rhombohedral CeGdN2 (R-3m, rhombohedral)
functional: DFT (r2SCAN)
volume per atom: 15.9 Å^3/atom

K3Sc3PoSe5 (P-62m)
functional: DFT (r2SCAN)
volume per atom: 27.4 Å^3/atom

trigonal Zr3Nb8C7 (P-3m1, trigonal)
functional: DFT (r2SCAN)
volume per atom: 13.8 Å^3/atom

RbZr4Cl5 (P21/m)
functional: r2SCAN+rVV10
volume per atom: 25.0 Å^3/atom

orthorhombic InAlO3 (Pnma, orthorhombic)
functional: DFT (r2SCAN)
volume per atom: 9.8 Å^3/atom

hexagonal KZr3O2N2 (P63/mmc, hexagonal)
functional: DFT (r2SCAN)
volume per atom: 13.1 Å^3/atom

rhombohedral V14Mo14PoO76 (R3, rhombohedral)
functional: r2SCAN+rVV10
volume per atom: 14.0 Å^3/atom

triclinic Al2Ge5O13 (P-1, triclinic)
functional: r2SCAN+rVV10
volume per atom: 9.1 Å^3/atom

Ge11S2 (Cmcm)
functional: hybrid DFT (HSE06)
volume per atom: 25.5 Å^3/atom

LaPd5CuSn (P4/mmm)
functional: DFT (r2SCAN)
volume per atom: 17.0 Å^3/atom

Lu7GeNb7WO32 (P1)
functional: r2SCANh
volume per atom: 11.9 Å^3/atom

Ba4La8Zn3SnO20 (P2)
functional: r2SCAN+U
volume per atom: 15.8 Å^3/atom

hexagonal Ti6ZnAl (P-6m2, hexagonal)
functional: DFT (r2SCAN)
volume per atom: 16.5 Å^3/atom

trigonal MgSb2O6 (P-31m, trigonal)
functional: DFT (r2SCAN)
volume per atom: 11.7 Å^3/atom
expt.: MgSb2O6 (P42/mnm): volume = 10.97 Å³/atom (diffraction)

monoclinic Tm5Ru2 (C2/c, monoclinic)
functional: DFT (r2SCAN)
volume per atom: 24.2 Å^3/atom

orthorhombic Ba2YCu4O8 (Cmmm, orthorhombic)
functional: DFT (r2SCAN)
volume per atom: 13.4 Å^3/atom
expt.: volume = 13.42 Å³/atom (11 K, diffraction)

PdHf7O16 (Cc)
functional: DFT (r2SCAN)
volume per atom: 11.2 Å^3/atom

trigonal Y2TeO6 (P321, trigonal)
functional: DFT (r2SCAN)
volume per atom: 13.7 Å^3/atom
expt.: Y2TeO6 (P212121): volume = 13.08 Å³/atom (293 K, diffraction)

orthorhombic Be2ZnH6 (Ibam, orthorhombic)
functional: hybrid DFT (HSE06)
volume per atom: 9.0 Å^3/atom

monoclinic La7Cu16InO32 (P2, monoclinic)
functional: hybrid DFT (HSE06)
volume per atom: 11.8 Å^3/atom

tetragonal TlCu4Mg8Al3Se16 (P-4m2, tetragonal)
functional: r2SCANh
volume per atom: 24.4 Å^3/atom

orthorhombic LaNiGa (Pnma, orthorhombic)
functional: DFT-PBEsol
volume per atom: 18.9 Å^3/atom
expt.: LaNiGa (P21/c): volume = 20.64 Å³/atom (diffraction)

rhombohedral BaPbF6 (R-3, rhombohedral)
functional: DFT (r2SCAN)
volume per atom: 15.1 Å^3/atom
expt.: BaPbF6 (R-3m): volume = 15.08 Å³/atom (diffraction)

tetragonal LiMgNi3Al2 (I4mm, tetragonal)
functional: DFT (r2SCAN)
volume per atom: 13.0 Å^3/atom

cubic GeTe (Fm-3m)
functional: rev-vdW-DF2
volume per atom: 27.0 Å^3/atom
expt.: volume = 26.81 Å³/atom (diffraction)

YZrRe3Ir (P63mc)
functional: DFT (r2SCAN)
volume per atom: 17.8 Å^3/atom

monoclinic SrCa(O2)2 (C2, monoclinic)
functional: r2SCAN+rVV10
volume per atom: 13.7 Å^3/atom

rhombohedral Ca2Ni7 (R-3m, rhombohedral)
functional: DFT (r2SCAN)
volume per atom: 13.9 Å^3/atom

monoclinic Ti3O3(AsO4)2 (C2/c, monoclinic)
functional: hybrid DFT (HSE06)
volume per atom: 17.5 Å^3/atom

GaSi23 (Pm-3n)
functional: DFT (r2SCAN)
volume per atom: 22.1 Å^3/atom

tetragonal TaPd3Au4 (P4mm, tetragonal)
functional: DFT (r2SCAN)
volume per atom: 16.4 Å^3/atom

NaCo4Be2As2 (P4/mmm)
functional: DFT (r2SCAN)
volume per atom: 12.8 Å^3/atom